Calculated properties

BaPb6Sn2 (Immm) / r2SCAN / V/N: 32.6 Å3/atom
cubic barium difluoride (Fm3̄m) / r2SCAN / theoretical smallest direct band-gap energy Eg,dir: 7.51 eV [expt.: smallest direct gap = 11.0 eV (fluorite, single crystal, Γ15-Γ1 interband transition, above exciton peak, reflection spectra)]
scheelite-type potassium tetraoxotechnetate(VII) (I4₁/a) / G0W0 with spin-orbit coupling / theoretical band gap: 6.36 eV
Ta4W3 (I4/mmm) / r2SCAN / rigidity modulus: 76 GPa / Young's modulus: 206 GPa
Li2SnGeS4 (I-42m) / r2SCAN / vertical energy gap from the conduction band edge to the next band up: 0.68 eV / minimum splitting between the top two valence bands near the VBM: 0.29 eV / mh* along the lightest direction: 0.66 m_0 / maximum eigenvalue of the hole effective-mass tensor: 0.73 m_0 / energy separation between the VBM and the opposite-spin valence band edge: 0.00 eV / VB1–VB2 splitting at the VBM: 0.50 eV
orthorhombic manganese cobalt phosphide MnCoP (Pnma), (1 1 2) slab / r2SCAN / work function Φ: 4.42 eV
tetragonal intermetallic Fe₄Ni₅ (I4/mmm) / r2SCAN / volumetric mass density: 8.60 g/cm³ / decomposition energy ΔEd (compound minus competing phases): 17 meV/atom / cohesive energy per atom: 4.75 eV/atom / DOS at EF: 0.61 per eV per atom
HoAlO3 (Pnma) / r2SCAN / V/N: 10.1 Å3/atom [expt.: volume = 10.16 Å³/atom (diffraction)]
orthorhombic cobalt manganese oxide Co₂Mn₃O₈ (Pmn2₁), gap: HSE06, wavelength: 589, thickness: 500 / r²SCAN+U with independent particles and HSE06's gap, at long wavelengths / static refractive index in the independent-particle approximation: 2.52 / Δn(ω→0) in the IPA: 0.184
monoclinic NiTeO₄ (P2₁/c), temperature: 300, grain: 20 / r²SCAN+U (remark: without scattering by spins) / largest eigenvalue of κ_lat (r2SCAN+U, phonon BTE, T = 300 K): 25.90 W m-1 K-1 / orientation-averaged κph at room temperature with all elements monoisotopic (Boltzmann transport, r2SCAN with a Hubbard U correction): 20.08 W m-1 K-1 / κph,a (300 K, r2SCAN+U BTE): 15.87 W m-1 K-1 / lattice thermal conductivity along the b axis at room temperature (BTE, r2SCAN+U): 16.92 W m-1 K-1 / κL along c at room temperature (r2SCAN+U, phonon BTE): 24.33 W m-1 K-1
LiZnInF6 (P321) / r2SCAN / volumetric mass density: 4.74 g/cm³ / decomposition energy ΔEd (compound minus competing phases): 28 meV/atom / cohesive energy per atom: 4.00 eV/atom
tetragonal copper indium gallium selenide Cu₂InGaSe₄ (I4̄2m) / HSE06 / theoretical smallest direct band-gap energy Eg,dir: 0.83 eV
olivine-type CaMgGeO₄ / r2SCAN / volumetric mass density: 3.73 g/cm³ / decomposition energy ΔEd (compound minus competing phases): 2 meV/atom / cohesive energy per atom: 5.39 eV/atom
Y3P2Te (P-3m1) / the Boltzmann equation for a metal (on r²SCAN's electron-phonon coupling, with PBEsol's spin-orbit correction) / electron MFP at room temperature (r²SCAN, incl. SOC correction if any): 16.3 nm / r2SCAN electron-phonon resistivity at room temperature, SOC-corrected where applicable: 18.80 μΩ·cm / line resistivity at 8 nm linewidth and 300 K (square cross-section, r2SCAN with any spin-orbit coupling correction): 37.2 μΩ·cm / r2SCAN Drude scattering time τ of electrons at room temperature, including any SOC correction: 22.7 fs / ρ_max/ρ_min over directions (r2SCAN, SOC-corrected where applicable): 4.48 / lowest principal value of ρe-ph at room temperature from r2SCAN with any correction for spin-orbit interaction: 13.93 μΩ·cm
tetragonal ZnIn₂GeP₄ (I4̄2m) / r²SCAN+rVV10 / volumetric mass density: 4.53 g/cm³ / decomposition energy ΔEd (compound minus competing phases): 30 meV/atom / cohesive energy per atom: 3.44 eV/atom
monoclinic silver orthovanadate (Ag₃VO₄) (C2/c) / r²SCAN+rVV10 / maximum eigenvalue of the hole effective-mass tensor: 2.82 m_0 / VB1–VB2 splitting at the VBM: 0.71 eV / minimum splitting between the top two valence bands near the VBM: 0.40 eV / energy separation between the VBM and the opposite-spin valence band edge: 0.00 eV
rhombohedral scandium nitride Sc₅N₄ (R3̄m) / r2SCAN / V/N: 12.9 Å3/atom
Sc3Te4 (R3m) / r2SCAN / second-highest principal plasma energy divided by the highest: 1 / solar-weighted absorptance of a planar surface: 64 % / localised surface plasmon Q factor (−ε1/ε2) for 1550 nm light: 0.00 / optical reflectance for 1550 nm light: 34 % / difference in reflectivity between polarization directions at a wavelength of 1550 nm: 24 points
orthorhombic Tb₄O₄S₃ (Amm2), gap: own, wavelength: 589, thickness: 500 / r²SCAN with independent particles and r²SCANh's gap, where absorption reaches 1 per μm (remark: 0.62 eV above the gap) / photon energy at which the absorption coefficient reaches 1 μm⁻¹: 3.72 eV
monoclinic osmium digermanide (OsGe₂) (C2/m) / r2SCAN / volumetric mass density: 11.83 g/cm³ / decomposition energy ΔEd (compound minus competing phases): -11 meV/atom / cohesive energy per atom: 5.35 eV/atom / DOS at EF: 0.09 per eV per atom [expt.: density = 11.1 g/cm³ (monoclinic, pycnometric)]
tetragonal praseodymium nickel arsenide PrNi₂As₂ (P4/nmm) / r2SCAN / rigidity modulus: 59 GPa / Young's modulus: 154 GPa
rhombohedral lead bismuth selenide Pb₃Bi₂Se₆ (R3̄m) / vdW-DF3-opt2 / volumetric mass density: 7.89 g/cm³ / decomposition energy ΔEd (compound minus competing phases): 3 meV/atom
CuAu-ordered GaAlAs2 (P-4m2) / r²SCANh / theoretical smallest direct band-gap energy Eg,dir: 2.06 eV / theoretical band gap with SOC: 1.85 eV / volumetric mass density: 4.51 g/cm³ / decomposition energy ΔEd (compound minus competing phases): 5 meV/atom
cubic gadolinium copper oxide Gd₃CuO₆ (Ia3̄) / r²SCAN+U / volumetric mass density: 7.33 g/cm³ / decomposition energy ΔEd (compound minus competing phases): 207 meV/atom